Measurements on MoO3 (orthorhombic alpha-MoO3, Pnma) find a smallest direct gap of 3.2 eV (nanostructure, diffuse reflectance spectroscopy). With HSE06, we obtain for molybdic oxide (MoO₃) [P2₁, #4] a theoretical minimum direct band gap of 3.29 eV.
Calculations on Sn₂Ge₇Si₂ [P4₂/ncm, #138] with HSEsol yield a theoretical minimum direct band gap of 1.06 eV, a mass per unit volume of 5.04 g/cm^3 and an E_hull (compound itself excluded from the hull) of 46 meV per atom.